Calculated properties

| Crystal | Space group | Case | Functional | Remark | Result | expt. |
|---|---|---|---|---|---|---|
| Ba2NI | R-3m, rhombohedral | - | r2SCAN | - | electronic contribution to the dielectric constant from r2SCAN 5.43 | - |
| VO | P63/mmc | - | r2SCANh | - | site magnetic moment (max.) 2.09 μ_B; μ_0M_s 0.00 T; energy advantage of parallel spin alignment over the best alternative arrangement -599 meV per magnetic atom | - |
| RhRb4O5 | I4, tetragonal | - | r2SCAN | - | E_form -1.2 eV per atom | - |
| triclinic Al11Mn4 | - | - | r2SCAN | - | atomic volume 14 A^3/atom | volume 14.45 Å³/atom (diffraction) |
| rhombohedral NiLaO3 | - | - | r2SCAN+U | - | site magnetic moment (max.) 1.19 μ_B; μ_0M_s 0.20 T; absolute DOS spin polarization at E_F 100 %; energy advantage of parallel spin alignment over the best alternative arrangement 25 meV per magnetic atom | - |
| LaIr2GaSn | P4/nmm | - | PBE | - | E_form -0.7 eV per atom | - |
| TcTi3N | Pm-3m, cubic | - | r2SCAN | - | E_form -0.9 eV per atom | - |
| MgH2F4 | Fdd2 | - | r2SCAN+rVV10 | - | calculated smallest direct gap 8.24 eV | - |
| Rb2PdI5Br | I4mm | - | r2SCAN+rVV10 | - | atomic volume 37 A^3/atom | - |
| BiTeCl | P63mc | gap: HSE06, wavelength: 589, thickness: 500 | an independent-particle absorption spectrum (r2SCAN+D4, shifted to HSE06's gap) | - | calculated energy of the absorption threshold above the fundamental gap 0.32 eV; difference in optical absorption threshold between polarizations 0.44 eV; abs. coeff. (589 nm) 0.91 per μm; maximum theoretical power conversion efficiency (PCE) of a solar absorber layer 500 nm thick 18.5 % | - |
| PtLi2I6 | P-31m, trigonal | - | r2SCAN+rVV10 | - | E_form -0.6 eV per atom | - |
| MnCoPtSi | F-43m | - | r2SCAN | - | atomic volume 13 A^3/atom | - |
| Mn3Fe2Se6 | C2 | - | r2SCAN | - | site magnetic moment (max.) 4.21 μ_B; energy advantage of parallel spin alignment over the best alternative arrangement -289 meV per magnetic atom | - |
| SnNi4Co3 | Fmmm, orthorhombic | double counting: fixed, kelvin: 600 | PBEsol+DMFT at 600 K with a fixed double counting | - | percentage of magnetic-ion-derived states at the poorer edge of the DMFT gap E_g, reported as 0 if E_g is zero or set by a wide band 0.0 %; average long-lived magnetic moment of the Co atoms from DMFT 1.1 μ_B | - |
| Bi2LuO4I | P4/mmm, tetragonal | - | optB86b-vdW | - | net magnetic moment μ 0.0 μ_B/atom | - |
| BeCo4Mn2Si | P4/mmm, tetragonal | - | PBE | - | density 7.48 g/cm³; formation energy ΔE_cp relative to the most competing phases 11 meV atom⁻¹; cohesive energy (E_coh) 4.81 eV per atom; total density of states (TDOS) at E_F 0.43 per eV per atom | - |
| Ti4Fe3CaO12 | Im-3, cubic | - | r2SCAN | - | atomic volume 10 A^3/atom | - |
| Cr2Al2Bi2O9 | P2, monoclinic | - | r2SCAN | - | E_form -2.3 eV per atom | - |
| V2CdCs2O6Cl2 | Cm, monoclinic | - | HSE06 | - | calculated band-gap energy 4.2 eV | - |
| YbTe | P63/mmc, hexagonal | - | PBE | - | atomic volume 32 A^3/atom | YbTe (Fm-3m): volume 32.31 Å³/atom (diffraction) |
| MgZn2-type Ni3W2Si | - | - | PBE | - | atomic volume 12 A^3/atom | - |
| NiSi3P4 | I-42m | - | PBE | - | E_form -0.3 eV per atom | - |
| Ti2RbHTe2 | P4/mmm, tetragonal | - | r2SCAN+rVV10 | - | site magnetic moment (max.) 0.08 μ_B; μ_0M_s 0.02 T; absolute DOS spin polarization at E_F 14 % | - |
| Au3Ho | P21/m, monoclinic | - | PBE | 4f moments left out | net magnetic moment μ 0.0 μ_B/atom | - |